DFT results

DFT (PBEsol) run on trigonal PdLiKCl6 [P312], (11-20) biaxial strain, ε = -0.8% finished: calculated smallest direct gap = 1.574 eV
hybrid DFT (HSE06) run on tetragonal AlGa2N3 [I-4m2], at 10 gigapascals finished: calculated smallest direct gap = 4.122 eV [experiment: AlGa2N3 (alloy, P63mc): band gap = 4.09 eV (film, photoluminescence peak)]
hybrid DFT (HSE06) run on trigonal Th2N2Se [P-3m1] finished: calculated smallest direct gap = 2.458 eV
DFT (PBEsol) run on alpha-strontium metasilicate [C2/c], (100) biaxial strain, ε = +0.8% finished: calculated smallest direct gap = 4.679 eV
hybrid DFT (HSE06) run on trigonal Ga5InP5Sb [P3m1], (0001) biaxial strain, ε = +2.4% finished: calculated smallest direct gap = 0.354 eV, energy relative to the unstrained cell = 13.46 meV/atom, mean in-plane stress, positive in tension = 3.825 GPa
hybrid DFT (HSE06) run on monoclinic silicon(IV) oxide (SiO2) [P21/c] finished: calculated smallest direct gap = 7.381 eV [experiment: SiO2 (P42/mnm): optical gap = 8.75 eV (single crystal, 290 K, optical absorption threshold)]
hybrid DFT (HSE06) run on Cd3PbTe4 [Pmm2] finished: calculated smallest direct gap = 2.098 eV
DFT (r2SCAN) run on rhombohedral magnesium germanium nitride (MgGeN2) [R-3m], (10-10) biaxial strain, ε = -3% finished: calculated smallest direct gap = 3.794 eV [experiment: MgGeN2 (Pna21): band gap = 4.28 eV (film, optical transmittance)]
hybrid DFT (HSE06) run on cubic RhSbSe [P213] finished: calculated smallest direct gap = 1.547 eV
hybrid DFT (HSE06) run on trigonal silver thioaluminate (AgAlS2) [P3m1] finished: calculated smallest direct gap = 2.958 eV [experiment: AgAlS2 (I-42d): band gap = 3.13 eV (single crystal, room-temperature gap)]
hybrid DFT (HSE06) run on K2CaH3F [Immm], -0.5% biaxial strain in the (001) plane finished: calculated smallest direct gap = 4.520 eV, energy relative to the unstrained cell = 0.207 meV/atom, mean in-plane stress, positive in tension = -0.341 GPa
HSE06+D3(BJ) run on HfOHI [R-3m] finished: calculated smallest direct gap = 3.531 eV, hole mass (harmonic mean over directions) = 0.451 m_e, shear modulus (Hill average) = 35.51 GPa, Young's modulus (Hill average) = 90.11 GPa, elastic constant C11 = 193.6 GPa, elastic constant C12 = 61.68 GPa